Simulation summary

Calculations on manganese telluride (R-3m) with r²SCAN+rVV10 yield a net magnetic moment μ of 0.00 μB/atom. Calculations on Hg3Zn2S2Te3 (Imm2) with DFT-HSE06 yield a calculated E_g^dir of 0.625 eV. In the lab, AgGaO2 (β, cristobalite structure, Pna21) shows a band gap of 2.18 eV. Calculations on α-silver gallium oxide with BLYP yield a calculated E_g^dir of 1.392 eV. With r²SCAN-L, we obtain for Ta3Nb4Ir6 (R-3m) a density of states within about 0.4 eV of the Fermi energy of 0.832 states/eV per atom. Calculations on Nb4W2CoAg (R-3m) with DFT-PBEsol yield a density of states within about 0.2 eV of the Fermi energy of 0.732 states/eV per atom, a spin polarization near the Fermi level of 16.54 % and a max. atomic spin moment m_s of 1.053 μB. Calculations on AgI3 (R-3m) with DFT-PBEsol yield a mean atomic volume of 37.6 Å³ per atom. With DFT (LDA), we obtain for TiCo4Pt (F-43m) (-0.5% biaxial strain in the (111) plane) a density of states within about 0.2 eV of the Fermi energy of 1.662 states/eV per atom, a spin polarization near the Fermi level of -58.61 %, a max. atomic spin moment m_s of 1.209 μB, a MAE (positive for easy axis) of 0.030 meV per atom, a magnetocrystalline anisotropy energy density (positive for an easy axis) of 0.415 MJ/m³ and an element-resolved orbital moment for the most magnetic element of 0.033 μB. With DFT-PBEsol, we obtain for Ta2TiSi2C5 (P3m1) (P3m1 order with 20% unlike pairs) a density of states within about 0.4 eV of the Fermi energy of 0.347 states/eV per atom. Calculations on VTi5C6 (C2/m) (+1.5% biaxial strain in the (100) plane) with TM yield a density of states within about 0.4 eV of the Fermi energy of 0.262 states/eV per atom. With DFT-r2SCAN, we obtain for Fe2Co2Ga (R-3m) a mean atomic volume of 11.7 Å³ per atom. Experimentally, CdO (Fm-3m) has a = 4.695 Å (rock salt, X-ray diffraction) and a density of 8.15 g/cm³ (293 K, crystalline). With DFT-r2SCAN, we obtain for CdO (Fm-3m) a lattice parameter a of 4.706 angstrom, a volumetric mass density of 8.184 g cm⁻³, an average nearest-neighbor distance of 2.353 angstrom, a minimum first-shell coordination distance d_min of O of 2.353 angstrom and a longest O bond length in the first coordination shell of 2.353 angstrom. Calculations on TaWMo2Co12 (P-6m2) (-1% biaxial strain in the (0001) plane) with MACE-MPA-0 (machine-learned potential) yield an energy difference ΔE with respect to the unstrained lattice of 3.641 meV per atom and an average in-plane stress (σ_xx + σ_yy)/2 (tensile > 0) of -5.103 GPa. With DFT-HSE06, we obtain for Fe6Mg2SnPb3 (Imm2) (at 9 GPa) a net magnetic moment μ of 1.30 μB/atom. Calculations on PbMgSn3Se2Te3 (Amm2) (+1% biaxial strain in the (001) plane, other dimensions held) with DFT-PBEsol (remark: doubtful) yield an energy difference ΔE with respect to the unstrained lattice of 2.129 meV per atom. Calculations on AgSn2Sb (R-3m) (-1.5% biaxial strain in the (0001) plane, other dimensions held) with DFT (LDA) yield a density of states within about 0.2 eV of the Fermi energy of 0.403 states/eV per atom, a mean Fermi speed of 9.949 10⁵ m/s, an energy difference ΔE with respect to the unstrained lattice of 5.159 meV per atom and an average in-plane stress (σ_xx + σ_yy)/2 (tensile > 0) of -2.269 GPa. Calculations on TiNi2Zn3 (P4/mmm) with DFT-r2SCAN yield a volumetric mass density of 7.838 g cm⁻³, an average nearest-neighbor distance of 2.525 angstrom, a lattice parameter a of 2.765 angstrom, a lattice constant c of 10.01 angstrom and an average distance from the Ti site to its 12 nearest neighbors of 2.768 angstrom. Calculations on barium fluoride (P4/nmm) (-0.5% uniaxial strain along [110]) with PET-OMat-S (machine-learned potential) yield an energy difference ΔE with respect to the unstrained lattice of 0.048 meV per atom and a longitudinal stress in uniaxial tension (+) or compression (−) of -0.157 GPa. Calculations on SrCdSSe (R3m) with DFT-PBEsol yield an electron effective mass m* of 0.15 m_e. Calculations on C8H4Br2O2 (C2/c) with r²SCAN+D3(BJ) yield a formation energy from the elements of -0.13 eV/atom. With DFT-PBEsol, we obtain for Cd7BeS6Se2 (P3m1) (+2% biaxial strain in the (11-20) plane, other dimensions held) an electron effective mass m* of 0.11 m_e. Calculations on Ti3S4Te2 (P-3m1) with mBEEF (remark: doubtful: it includes the strain energy of another functional's geometry) yield a formation energy from the elements of -1.20 eV/atom. With DFT-PBEsol, we obtain for CdSc2O4 (Fd-3m) (at 4 GPa) an electron effective mass m* of 0.36 m_e. With DFT-r2SCAN, we obtain for γ-ZrH (P42/mmc) (remark: doubtful) a mean Fermi speed of 3.455 10⁵ m/s. With SevenNet-0 (machine-learned potential), we obtain for NaScRuH6 (F-43m) (remark: without LO-TO splitting) a top zone-centre optical mode of 2144 1/cm.